Computed values

formula & symmetry & system & functional & optical absorption threshold at 10 per micron [eV] & optical reflectivity at a wavelength of 589 nm [%] & n at 589 nm & optical constant k at λ = 589 nm & n at 193 nm & optical constant k at λ = 193 nm & experiment \\
\hline
Na2AlH5 & P4/mmm & +1.2% biaxial strain in the (110) plane & r2SCAN+rVV10 & 5.305 & 7.747 & 1.771 & 0.000 & 2.531 & 0.818 & - \\
tetragonal NaNbWO$_6$ & P$\bar{4}$2$_1$m & - & r2SCAN meta-GGA & 3.538 & 17.42 & 2.433 & 0.000 & 1.322 & 0.955 & - \\
LaLu2TaO7 & Cmcm & -0.75% biaxial strain in the (001) plane & HSE06 hybrid DFT & 5.941 & 11.82 & 2.048 & 0.000 & 2.785 & 0.513 & - \\
orthorhombic strontium metaborate (SrB$_2$O$_4$) & Cccm & lattice parameters set to CaB$_2$O$_4$ values & SCAN & 9.420 & 6.927 & 1.714 & 0.000 & 1.902 & 0.034 & unstrained SrB2O4 (Pbcn): refractive index = 1.66 (powder, at 589 nm, greatest principal value, grain immersion) \\
Ge2Bi2S5 & P-3m1 & - & DFT-LDA & 1.355 & 55.53 & 5.967 & 2.266 & 0.959 & 1.549 & - \\
monoclinic Na$_2$ScBiSe$_2$S$_2$ & P2/m & +1.5% equibiaxial strain in (001), other strain components zero & HSE06 hybrid DFT & 3.219 & 23.02 & 2.844 & 0.000 & 1.418 & 2.079 & - \\
monoclinic Y$_3$AsS$_3$ & Cm & lattice parameters set to In$_3$AsS$_3$ values & HSE06 hybrid DFT & 2.891 & 19.44 & 2.577 & 0.000 & 2.025 & 1.533 & - \\
MgMoN2 & P63/mmc & +1.5% shear strain between [11-20] and [0001] & r2SCAN meta-GGA & 2.236 & 37.40 & 4.129 & 0.275 & 2.426 & 2.078 & - \\
chalcopyrite silver indium diselenide & I$\bar{4}$2d & +1.6% axial strain in the [001] direction & GW (G0W0 from HSE06) & 2.270 & 24.15 & 2.873 & 0.386 & 2.277 & 1.471 & unstrained AgInSe2 (chalcopyrite, I-42d): refractive index = 2.62 (at 10600 nm) \\
tetragonal strontium orthostannate (Sr$_2$SnO$_4$) & P4$_2$/ncm & +1% strain along [001], no Poisson relaxation & PBEsol0 & 6.055 & 8.405 & 1.817 & 0.000 & 2.161 & 0.218 & - \\
cubic Ba$_2$MgSeO$_6$ & Fm$\bar{3}$m & under biaxial strain of +2.4% in the (001) plane & DFT (PBEsol) & 5.343 & 14.67 & 2.214 & 0.219 & 2.462 & 0.407 & - \\
tetragonal BTO & P4mm & - & SCAN & 3.224 & 18.80 & 2.531 & 0.000 & 1.889 & 0.757 & refractive index = 2.4 (average) \\
monoclinic cadmium metaniobate (CdNb$_2$O$_6$) & C2/m & under biaxial strain of -3.6% in the (001) plane & DFT (PBEsol) & 4.186 & 15.69 & 2.312 & 0.000 & 1.971 & 1.356 & - \\
triclinic GaAlSTeSe & P1 & under biaxial strain of -1% in the (100) plane & r2SCAN meta-GGA & 2.914 & 23.40 & 2.874 & 0.000 & 1.992 & 2.216 & - \\
fergusonite lutetium niobate & C2/c & under biaxial strain of +4.5% in the (001) plane & r2SCAN meta-GGA & 4.755 & 14.93 & 2.260 & 0.000 & 2.556 & 0.769 & - \\
rhombohedral silver bismuth selenide & - & under 6 GPa & WC & 1.268 & 66.89 & 6.290 & 4.780 & 1.120 & 1.493 & - \\
tetragonal PbBiSe$_2$F & P4/nmm & - & SCAN+rVV10 & 1.092 & 49.74 & 3.078 & 2.805 & 1.124 & 1.779 & - \\
cubic bismuth pyrostannate & - & +1% axial strain in the [110] direction & HSE06 hybrid DFT & 4.701 & 15.36 & 2.289 & 0.000 & 2.724 & 1.439 & - \\
cubic LiNbCoAl & F$\bar{4}$3m & -2.4% strain along [110], no Poisson relaxation & HSE06 hybrid DFT & 1.782 & 55.02 & 6.350 & 1.563 & 1.684 & 2.144 & - \\
trigonal Ga$_2$Al$_4$P$_5$As & P3m1 & -4.5% equibiaxial strain in (0001), other strain components zero & r2SCAN meta-GGA & 3.660 & 26.53 & 3.125 & 0.000 & 1.907 & 3.092 & - \\
orthorhombic ordered Sn$_{0.75}$Ge$_{0.25}$O$_2$ & Immm & under biaxial strain of -0.8% in the (001) plane & HSE06 hybrid DFT & 5.316 & 9.347 & 1.881 & 0.000 & 2.086 & 0.236 & - \\
orthorhombic lead carbonate (PbCO$_3$) & Pmmn & - & r2SCAN+rVV10 & 4.404 & 13.80 & 2.182 & 0.000 & 2.390 & 1.334 & PbCO3 (aragonite type, Pnma): refractive index = 1.98 (average over the principal directions) \\
tetragonal Ca$_2$AgCuS$_2$F$_2$ & P$\bar{4}$m2 & lattice parameters set to Sr$_2$AgCuS$_2$F$_2$ values & B1WC & 4.036 & 17.50 & 2.435 & 0.082 & 1.892 & 1.445 & - \\
Ba2BiTaO6 & C2/m & +1.5% uniaxial strain along [001], other dimensions held & CAM-B3LYP & 6.796 & 10.78 & 1.978 & 0.000 & 2.429 & 0.011 & - \\